Computed values

compound	symmetry	case	method	remark	result	experiment
TaNbW2As8	Cm	-	PBE	doubtful: it includes the strain energy of another functional's geometry	E$_{f}$ -0.25 eV/atom	-
rhombohedral KNbO3	R3m	-	MACE-MPA-0 (machine-learned potential)	-	ΔE relative to Amm2 -0.01 meV atom⁻¹	-
cubic CdPdY	F$\bar{4}$3m, cubic	-	PET-MAD-S 1.6 (machine-learned potential)	-	Hill-averaged shear modulus G$_{H}$ 10.41 GPa; Young's modulus (Voigt–Reuss–Hill average) 29.69 GPa; elastic constant C$_{11}$ 98.05 GPa; elastic constant C$_{12}$ 50.38 GPa; elastic constant C$_{44}$ 5.53 GPa; polycrystalline Poisson's ratio ν (Hill average) 0.425	-
trigonal ordered Hf$_{0.5}$Ti$_{0.5}$S$_{2}$	P$\bar{3}$m1, trigonal	+1.2% axial strain in the [0001] direction	r²SCAN+rVV10	-	energy relative to the unstrained structure 0.188 meV atom⁻¹; longitudinal stress in uniaxial tension (+) or compression (−) 0.428 GPa	-
monoclinic LuCsS$_{2}$O$_{8}$	C2/m, monoclinic	-	MACE-MPA-0+D3(BJ) (machine-learned potential)	-	average volume per atom 18.1 A^3/atom	-
tetragonal ZnSn$_{2}$CdO$_{4}$	P4mm, tetragonal	-	LDA	-	calculated lowest direct band-gap energy E$_{dir}$ 1.337 eV	-
trigonal TaTiN$_{2}$	P3m1, trigonal	-	SevenNet-l3i5 (machine-learned potential)	-	lowest zone-center optical phonon frequency (negative if imaginary) 112.7 cm^-1	-
Fe3Zn	Pm-3m	-	PBEsol	-	net spin moment 1.68 μB/atom	-
thallium nickel antimonide TlNiSb₂	P4̄m2	-	SevenNet-l3i5 (machine-learned potential)	without LO-TO splitting	top zone-centre optical mode 235 cm^-1	-
B2 AlCo	-	-	PET-OMat-S (machine-learned potential)	-	bulk modulus B$_{0}$ 176 GPa	bulk modulus = 162 GPa
delafossite CuRhO2	R-3m	+1.5% shear strain between [0001] and [1-100]	SevenNet-0 (machine-learned potential)	-	energy relative to the unstrained structure 0.165 meV atom⁻¹; τ 0.286 GPa	-
TaNbAl6	C2/m	at 2 GPa	LDA	-	average volume per atom 15.0 A^3/atom	-
ZrSe	P63/mmc	-	MACE-MPA-0 (machine-learned potential)	without LO-TO splitting	top zone-centre optical mode 226 cm^-1	-
Pt$_{3}$Se$_{4}$S$_{2}$	-	two-dimensional (2D) nanosheet	HSE06@PBE	-	ionization potential 6.37 eV	-
trigonal ordered GaTe$_{0.5}$Se$_{0.5}$	P$\bar{3}$m1, trigonal	(0001)-plane biaxial strain: +2%	PBE+D3(BJ)	-	energy relative to the unstrained structure 5.821 meV atom⁻¹; mean biaxial stress (tension positive) 1.751 GPa	-
monoclinic Ga$_{2}$AlIn$_{3}$S$_{3}$Se$_{3}$	Cm, monoclinic	-	r²SCAN+D3(BJ)	-	average electron effective mass 0.20 m_e	-
rock-salt ZrN	-	-	LDA	-	average volume per atom 11.6 A^3/atom	volume = 11.99 Å³/atom (diffraction)
HfSnO4	P-4m2	-	B3LYP	-	calculated band gap E$_{g}$ 3.45 eV	-
tetragonal NbTaK$_{2}$S$_{6}$	P4/mmm, tetragonal	-	PBE	doubtful: it includes the strain energy of another functional's geometry	E$_{f}$ -0.97 eV/atom	-
hexagonal PbNi$_{4}$MgSi$_{2}$	P$\bar{6}$m2, hexagonal	-	SevenNet-0 (machine-learned potential)	doubtful: it relaxed to a cell whose proportions differ from the given one's by over 8%	Hill-averaged shear modulus G$_{H}$ 29.28 GPa; Young's modulus (Voigt–Reuss–Hill average) 78.65 GPa; elastic constant C$_{11}$ 189.8 GPa; elastic constant C$_{12}$ 99.05 GPa; elastic constant C$_{13}$ 63.21 GPa; elastic constant C$_{33}$ 67.42 GPa	-
trigonal ordered Sc$_{0.5}$Al$_{0.5}$N	P3m1, trigonal	-	GW (G0W0 from PBE)	-	calculated band gap E$_{g}$ 3.94 eV	-
monoclinic SnGeSiN$_{4}$	Pm, monoclinic	(100)-plane biaxial strain: +4.5%	PBE	-	average volume per atom 13.9 A^3/atom	-
HfZrSnO₆	#156	15 GPa	HSE06	-	calculated band gap E$_{g}$ 4.51 eV	-
Ga$_{2}$MnS$_{4}$	-	two-dimensional (2D) nanosheet, biaxial strain ε$_{∥}$ = +0.75%	PBE+rVV10L	-	D(E) averaged from about 0.2 eV below to about 0.2 eV above E$_{F}$ 0.276 states/eV per atom; DOS spin polarization near E$_{F}$ 17.91 %; maximum local spin moment 3.972 Bohr magnetons	-
tetragonal Al$_{2}$YLaO$_{6}$	I$\bar{4}$2m, tetragonal	-1.2% axial strain in the [110] direction	PBEsol	-	a 5.239 Å; c-axis lattice parameter 7.570 Å; density ρ 6.038 g/cm^3; mean nearest-neighbor separation 1.991 Å; minimum first-shell coordination distance d$_{min}$ of Y 2.326 Å; longest Y bond length in the first coordination shell 2.620 Å	-
ordered WS$_{1.5}$Se$_{0.5}$	-	two-dimensional (2D) nanosheet	HSE06	doubtful	ionization potential 5.71 eV	-
TlAlPAs	Pmn21	-	PBEsol	-	density ρ 5.680 g/cm^3; mean nearest-neighbor separation 2.469 Å; a 4.095 Å; b lattice parameter 7.173 Å; c-axis lattice parameter 6.714 Å; avg. NN distance at the Tl site (4 neighbors) 2.631 Å	-
hexagonal NiB	P6$_{3}$/mmc, hexagonal	-	PBEsol	-	D(E) averaged from about 0.2 eV below to about 0.2 eV above E$_{F}$ 0.548 states/eV per atom; Fermi-surface average of v$_{F}$ 3.932 10⁵ m/s	-
trigonal Mo$_{2}$W$_{2}$S$_{7}$Te	P3m1, trigonal	(0001)-plane biaxial strain: +2.25%	PBE+D3(BJ)	-	average volume per atom 18.8 A^3/atom	-
tetragonal Mn$_{2}$BaSb$_{2}$	I4/mmm, tetragonal	+2.4% axial strain in the [110] direction	r2SCAN	not the ground state	net spin moment 1.65 μB/atom	-
tetragonal ordered Sn$_{0.1}$Si$_{0.4}$Ge$_{0.5}$	I$\bar{4}$, tetragonal	-	r2SCAN	-	directional harmonic mean hole mass ⟨1/m$_{h}$*⟩⁻¹ 0.139 m_e	-
Ca2SbPO6	Fm-3m	at 12 GPa	GLLB-SC	-	calculated lowest direct band-gap energy E$_{dir}$ 4.258 eV	-